r²SCAN+rVV10 run on La₂Co₂S₅ (C2/m, #12) finished: largest atomic magnetic moment = 2.21 μB, magnetisation μ_0M = 0.00 T, E(lowest non-FM order) − E(FM) = -110 meV per magnetic atom
r²SCAN+U run on Mo₅O₁₄ (P2/m, #10) finished: rigidity modulus = 25 GPa, Young's modulus = 64 GPa
r²SCAN run on ZnHfMoO₆ (I4₁/amd, #141) finished: calculated smallest direct gap = 3.54 eV
r²SCAN run on Sr₂YBiSe₅ (P4/mmm, #123) finished: calculated electronic band gap = 0.00 eV
r²SCAN run on Ge₃N₄ (Cmcm, #63), (001)-oriented surface finished: surface energy σ = 0.06 J m-2
HSE run on CdGa2SnAs4 (I-42m) finished: calculated smallest direct gap = 0.63 eV
r²SCAN+rVV10 run on LaLuTe3 (P4/mmm) finished: total magnetic moment per atom = 0.00 μB per atom
r²SCAN+rVV10 run on Bi2Se3 (Fddd) finished: bulk modulus B_0 = 29 GPa; vs measured: Bi2Se3 (R-3m): bulk modulus 32.9 GPa (powder, equation-of-state fit)
r²SCAN run on Cu3Nb2O6 (P6/mmm), no spin finished: average volume per atom = 14.7 Å³/atom
r²SCAN run on TiAg₄ (I4/m, #87) finished: bulk modulus B_0 = 111 GPa
r²SCAN+rVV10 run on ordered ZnTe₀.₅S₀.₅ (P3, #143) finished: total magnetic moment per atom = 0.00 μB per atom
r²SCAN+U+rVV10 run on MnCrF₇ (C222₁, #20) finished: mass per unit volume = 4.04 g/cm³, decomposition energy (negative if stable) = 34 meV per atom
GGA-PBEsol run on AcCoNi₄ (P6̄m2, #187) finished: rigidity modulus = 57 GPa, Young's modulus = 152 GPa
GGA-PBEsol run on Fe₄CoB₃ (I4/mcm, #140), (105)-oriented surface finished: surface energy σ = 3.28 J m-2
r²SCAN+rVV10 run on Hf₃MoAs₆ (Pmc2₁, #26) finished: average volume per atom = 18.3 Å³/atom
r²SCAN run on Rh24SiB23 (P-3m1) finished: average volume per atom = 10.3 Å³/atom
r²SCAN run on CuIn₂Si₂N₅ (Pbcm, #57) finished: calculated electronic band gap = 1.56 eV
r²SCAN run on BSe₂ (Pnma, #62), (001)-oriented surface finished: surface energy σ = 0.02 J m-2
r²SCAN run on Th2TcAuSnTe (R3m) finished: calculated electronic band gap = 0.05 eV
r²SCAN run on Hf₃TaFe₈ (P3m1, #156) finished: mass per unit volume = 11.27 g/cm³, decomposition energy (negative if stable) = 16 meV per atom, cohesive energy E_c = 5.56 eV per atom, density of states at the Fermi energy = 0.57 per eV per atom
scattering in proportion to the density of states in r²SCAN with spin-orbit coupling run on Cs3Au3Bi2 (R-3m), temperature: 300, doping: 20 finished: thermopower at 300 K for electron doping of 10²⁰ cm⁻³ in the DOS scattering model = 2 uV/K, thermopower at p = 10²⁰ cm⁻³ and T = 300 K with a scattering rate proportional to the density of states = 198 uV/K
r²SCAN run on Be₂Ni₅Mn₄Al₂Ge₅O₂₄ (P1, #1) finished: mass per unit volume = 5.22 g/cm³, decomposition energy (negative if stable) = 58 meV per atom, cohesive energy E_c = 5.26 eV per atom
r²SCAN run on SrTiNb₂N₅ (P2₁/m, #11) finished: average volume per atom = 13.7 Å³/atom
HSE run on Y₃MoN₅ (Pnma, #62) finished: ΔH_f = -1.33 eV per atom
r²SCAN run on Hf₂TaC₂N (R3̄m, #166) finished: total magnetic moment per atom = 0.00 μB per atom
r²SCAN+U run on SrTi₃O₄ (Cmcm, #63) finished: ΔH_f = -2.72 eV per atom
r²SCAN run on SrMn₂PtTe₆ (P3̄m1, #164) finished: mass per unit volume = 6.07 g/cm³, decomposition energy (negative if stable) = 196 meV per atom, cohesive energy E_c = 3.34 eV per atom, density of states at the Fermi energy = 0.34 per eV per atom
r²SCAN run on Rh₄TcO₈ (R3̄m, #166) finished: bulk modulus B_0 = 93 GPa
r²SCAN run on Na3Ba3GaAs4 (P63mc) finished: average volume per atom = 30.3 Å³/atom
r²SCAN+rVV10 run on AlTiSe3 (Pnma) (remark: the magnetic order is undecided) finished: largest atomic magnetic moment = 0.79 μB, magnetisation μ_0M = 0.10 T, absolute value of the spin polarization at E_F = 100 %, E(lowest non-FM order) − E(FM) = 1 meV per magnetic atom
optB86b-vdW run on α-AuSe (C2/m) finished: calculated electronic band gap = 0.00 eV; vs measured: AuSe (β, C2/m): band gap 0.7 eV (bulk)
HSE run on La₂WO₆ (Pmn2₁, #31) finished: calculated electronic band gap = 4.41 eV